compound  space group  system  expt.  theory  volume per atom [Å^3/atom]
LiLaTe2  R-3m  -  -  r²SCAN  32.0
AgGaTe₃Zn  #1  -  -  GGA-PBEsol  29.2
AuCs₃I₂  #139  -  -  rev-vdW-DF2  55.6
As₂Ni₂Zr  #164  -  -  vdW-DF-cx  16.1
SnO2  C2/m  -  SnO2 (P42/mnm): volume 11.92 Å³/atom (diffraction)  LDA  14.1
NiPdSr  #74  -  -  r²SCAN  18.4
PdSe₂  #14  -2% isotropic strain within the (001) plane  unstrained PdSe2 (Pbca): volume 21.20 Å³/atom (diffraction)  optB88-vdW  22.3
BGaP₂  #156  uniaxial strain ε = -1% along [1-100]  -  r²SCAN  15.7
Pd₂PtSn  #123  -3% isotropic strain within the (001) plane  -  MS-B86bl  15.5
PbGeS2  R-3m  -  -  r²SCAN  23.1
HfSnSSe3  P3m1  at 4 GPa  -  rev-vdW-DF2  22.6
InSTi₂  #160  -  -  HSE  17.4
Mg₅NbO₆  #12  -  -  HISS  9.7
AlCTaZr  #186  -  -  HISS+SOC  15.4
Cu2O  Fm-3m  -  Cu2O (Pn-3m): volume 12.96 Å³/atom (diffraction)  HSE  11.2
NaPRb₂  #194  +1.5% isotropic strain within the (0001) plane  -  GGA-PBEsol  33.5